As measured, Ba3V2O8 (R-3m) has an optical gap of 4.0 eV (rhombohedral, fundamental absorption boundary, optical absorption). When Ba₃V₂O₈ (barium orthovanadate) (No. 166) is calculated with PBE, the theoretical minimum direct band gap is 3.86 eV.
We ran r2SCAN+rVV10 on InAgSiS₄ (No. 82) and found that its density is 3.81 g/cm3, its decomposition energy ΔEd (compound minus competing phases) is 9 meV/atom and its atomisation energy per atom is 3.93 eV/atom.
When ZrMn₃F₆ (No. 166) is calculated with r2SCAN+U, the theoretical bandgap is 0.70 eV.
When Ti₄ZrHf (No. 183) is calculated with r²SCAN, the ΔHf is 0.03 eV/atom.
When CsK2MoF6 (F-43m) is calculated with r2SCAN+U, the magnetization M is 0.30 μB/atom.
When Cs3NiO2(CO3) (P-1) is calculated with r2SCAN+U, the density is 3.93 g/cm3 and the decomposition energy ΔEd (compound minus competing phases) is 42 meV/atom.
When AgSO4 (P-1) is calculated with r2SCAN+D4, the volume per atom is 14.5 Å^3/atom.
Experimentally, Al2BaTe4 (P4/nbm) has a volume of 34.77 Å³/atom (diffraction). We ran PBE on Al₂BaTe₄ (No. 125) and found that its volume per atom is 36.3 Å^3/atom.
We ran HSE06 on K2MgCrF6 (P4/mmm) and found that its magnetization M is 0.00 μB/atom.
We ran the Hubbard-I limit (on PBEsol, with multiplets scaled to measurement) on PtGdGe (No. 187) and found that its valence state of the f-block ion (Hubbard-I limit) is 3 and its Hubbard-I excitation energy for fⁿ → fⁿ⁺¹ + valence-band hole is 4.9 eV.
We ran PBE on TaScB₄ (No. 47) and found that its ΔHf is -0.90 eV/atom.
When Na3AlP2 (Ibam) is measured, the density is 1.94 g/cm³ (orthorhombic, calculated from X-ray cell). We ran r²SCAN on Na3AlP2 (Ibam) and found that its density is 1.97 g/cm3, its decomposition energy ΔEd (compound minus competing phases) is -67 meV/atom and its atomisation energy per atom is 2.93 eV/atom.
When MnZnS₂ (No. 156) is calculated with r²SCAN, the volume per atom is 20.5 Å^3/atom.
When Bi₂ScLi₃ (No. 122) is calculated with r²SCAN, the magnetization M is 0.00 μB/atom.
When Ni5Al3 (Cmmm) is measured, the Young's modulus is 196 GPa. When Ni5Al3 (Cmmm) is calculated with r²SCAN, the shear modulus is 85.8 GPa and the elastic modulus is 223 GPa.
In experiments on Ni2SiO4 (Pnma), the ordered moment is 2.03 μB (for Ni, 2 K, neutron powder diffraction). We ran HSE06 on γ-nickel(II) orthosilicate and found that its largest local moment is 1.72 μ_B, its saturation magnetization is 0.00 T and its energy by which FM order is favored over the best competing order is -2 meV per magnetic atom.
We ran r2SCAN+U on La4Co2O9 (C2) and found that its ΔHf is -2.88 eV/atom.
We ran r²SCAN on half-Heusler PtErSb and found that its ΔHf is -1.38 eV/atom.
In experiments on BaSF (C2/m), the band gap is 2.7 eV (optical reflectance). When BaSF (No. 12) is calculated with HSE06, the theoretical bandgap is 3.64 eV.
We ran r2SCAN+rVV10 on Be3HCl5 (Cc) and found that its density is 1.72 g/cm3, its decomposition energy ΔEd (compound minus competing phases) is 21 meV/atom and its atomisation energy per atom is 3.70 eV/atom.
We ran PBEsol+DMFT at 600 K on SrRuO3 (Imma) (double counting: following, kelvin: 600) and found that its DMFT magnetic-ion character of the band-edge states (lesser of the two edge values, 0 if there is no gap or a broad band defines it) is 0.0 %.
When Os₂FeO₆ (No. 136) is calculated with r2SCAN+U, the ΔHf is -1.34 eV/atom.
In the lab, Sb2S3 (Pnma) shows a smallest direct gap of 1.72 eV (single crystal, optical absorption). When Sb2S3 (I-43d) is calculated with HSE06, the theoretical minimum direct band gap is 2.67 eV.
When Ni₅Co₁₂Y₂ (No. 8) is calculated with PBEsol, the volume per atom is 12.1 Å^3/atom.
We ran r²SCAN on ZnAu₂LaGe (No. 107) and found that its density is 10.79 g/cm3, its decomposition energy ΔEd (compound minus competing phases) is 32 meV/atom, its atomisation energy per atom is 3.87 eV/atom and its total density of states (TDOS) at EF is 0.36 per eV per atom.
When antiperovskite SnBa₃O is calculated with r²SCAN, the bulk modulus B is 41 GPa.
When ReMnNi₂O₆ (No. 146) is calculated with r²SCAN, the density is 7.54 g/cm3, the decomposition energy ΔEd (compound minus competing phases) is 62 meV/atom and the atomisation energy per atom is 5.25 eV/atom.
As measured, TbNiGe2 (Cmcm) has a volume of 17.06 Å³/atom (diffraction). We ran PBE on TbNiGe2 (Cmcm) and found that its volume per atom is 18.1 Å^3/atom.
We ran r2SCAN+rVV10 on Bi₂ZnTiO₆ (bismuth zinc titanate) (No. 107) and found that its ΔHf is -2.01 eV/atom.
When A-type lutetia (No. 164) is calculated with HSE06, the magnetization M is 0.00 μB/atom.
When NiThP (No. 109) is calculated with r²SCAN, the magnetization M is 0.00 μB/atom.
We ran r2SCAN+D4 on Mo₂SiSe₆ (No. 3) and found that its magnetization M is 0.00 μB/atom.